r2SCAN linear response predicts that strontium manganese phosphide (SrMnP2) (space group #11) has a Curie-Weiss temperature by linear response of -3221 K. HSE06 gives barium strontium zirconium oxide (BaSrZr2O6) (space group #121) a calculated band gap of 5.0 eV. r2SCAN+rVV10 predicts that Na3WO3F3 (space group R3) has a volume of 13 Å³/atom. PBE gives AlCsSeI2 (space group #62) a volume of 45 Å³/atom. HSEsol gives cesium tantalum nitride (CsTaN2) (space group #122) a calculated least direct gap of 3.32 eV, a density of 6.89 g/cm³ and an energy above competing phases of -184 meV/atom. In the lab, CsTaN2 (Fd-3m) shows a band gap of 2.2 eV (powder, diffuse reflectance). r²SCAN predicts that nickel gallium arsenide (Ni4GaAs) (space group #31) has a shear modulus of 42.6 GPa and a Young's modulus of 118 GPa. PBE predicts that AgBrCl4 (space group #20) has a magnetic moment of 0.0 μB/atom. PBE predicts that sodium lithium fluoride (Na4LiF5) (space group #12) has a density of 2.66 g/cm³, an energy above competing phases of 30 meV/atom and a cohesive energy of 3.90 eV/atom.